{"compound": "Cd₃MnSe₄", "space_group": "Pmm2", "method": "MACE-MPA-0 (machine-learned potential)", "volume per atom [Å³ per atom]": 29}
{"compound": "Cu3Ag3Sn2", "space_group": "P4mm", "system": "-1.5% biaxial strain in the (001) plane", "method": "PBE", "volume per atom [Å³ per atom]": 17}
{"compound": "CsMn₂P₂", "space_group": "I4/mmm", "method": "MACE-MPA-0 (machine-learned potential)", "volume per atom [Å³ per atom]": 21, "experiment": "volume 23.87 Å³/atom (diffraction)"}
{"compound": "Si3C2Ge", "space_group": "Imm2", "system": "-1.5% biaxial strain in the (001) plane", "method": "PET-OMat-S (machine-learned potential)", "volume per atom [Å³ per atom]": 13}
{"compound": "Al₃NiPt", "space_group": "P3m1", "method": "r2SCAN", "volume per atom [Å³ per atom]": 15}
{"compound": "CrN₂Nb", "space_group": "P6̄m2", "system": "ferromagnetic (101̄1) planes stacked antiferromagnetically", "method": "PBEsol", "volume per atom [Å³ per atom]": 9}
{"compound": "BrCNaSr₂", "space_group": "P4mm", "system": "ε_[100] = +0.75%, uniaxial", "method": "PBE", "volume per atom [Å³ per atom]": 31}
{"compound": "C₂SiTa", "space_group": "P6₃mc", "system": "ε_[11̄00] = -0.75%, uniaxial", "method": "PET-OMAD-S (machine-learned potential)", "volume per atom [Å³ per atom]": 12}
{"compound": "AsPdPtSb", "space_group": "P3m1", "method": "PET-OMAD-S (machine-learned potential)", "volume per atom [Å³ per atom]": 19}
{"compound": "lanarkite-type dilead molybdate", "system": "ε_[010] = -1%, uniaxial", "method": "LDA", "volume per atom [Å³ per atom]": 16, "experiment": "unstrained Pb2MoO5 (C2/m): volume 16.98 Å³/atom (diffraction)"}
{"compound": "BiGaPbTe₄", "space_group": "I4̄m2", "method": "PET-MAD-S 1.6 (machine-learned potential)", "volume per atom [Å³ per atom]": 35}
{"compound": "hexagonal zinc sulfide", "system": "wurtzite starting geometry", "method": "WC", "volume per atom [Å³ per atom]": 19, "experiment": "volume 19.81 Å³/atom (diffraction)"}